PbNiCl4 (C2/m), -4.5% biaxial strain in the (100) plane, other dimensions held / DFT (PBE) / net magnetic moment μ: 0.33 Bohr magnetons per atom
Na2LiNi3O6 (P-1) / DFT (PBE) / net magnetic moment μ: 0.25 Bohr magnetons per atom
TiWS3Te (P3m1) / DFT (r2SCAN) / net magnetic moment μ: 0.13 Bohr magnetons per atom
calcite-type vanadium borate, spins alternating (0001) planes / WC / net magnetic moment μ: 0.00 Bohr magnetons per atom [measured: VBO3 (R-3c): net moment 0.362 μB/atom (from static magnetisation)]
NbMn2Al (Fm-3m), +0.5% biaxial strain in the (001) plane / DFT (PBEsol) / net magnetic moment μ: 0.50 Bohr magnetons per atom
2H-barium cobaltite (P63/mmc) / WC / net magnetic moment μ: 0.20 Bohr magnetons per atom
Nb3VO8 (Cmmm), -3% uniaxial strain along [010] / vdW-DF (remark: not the ground state) / net magnetic moment μ: 0.29 Bohr magnetons per atom
MnCl3, sheet / HSE03 / net magnetic moment μ: 0.25 Bohr magnetons per atom
NiO (nickel oxide) (R-3m), +2.4% biaxial strain in the (11-20) plane / DFT (PBEsol) / net magnetic moment μ: 0.00 Bohr magnetons per atom
LaNdCuO4 (I4mm) / DFT (PBE) / net magnetic moment μ: 0.40 Bohr magnetons per atom
PdCo (R-3m) / revPBE (remark: not the ground state) / net magnetic moment μ: 0.00 Bohr magnetons per atom [measured: PdCo (Fm-3m): saturation moment per atom 1.16 μB (extrapolated to 0 K and infinite field, magnetic induction)]
BaVS3 (barium vanadium sulfide) (P63/mmc) / DFT (PBEsol) / net magnetic moment μ: 0.14 Bohr magnetons per atom
h-yttrium orthoferrite (P63/mmc), +3% biaxial strain in the (0001) plane / SCAN (remark: not the ground state) / net magnetic moment μ: 1.00 Bohr magnetons per atom
Sn7CuO8 (Cm) / LDA+U / net magnetic moment μ: 0.06 Bohr magnetons per atom
Ni5Co3Al8 (Pmmm) / DFT (PBE) / net magnetic moment μ: 0.10 Bohr magnetons per atom
KLaRu2O6 (P4/mmm), -3% biaxial strain in the (100) plane, other dimensions held / DFT (PBEsol) (remark: doubtful) / net magnetic moment μ: 0.00 Bohr magnetons per atom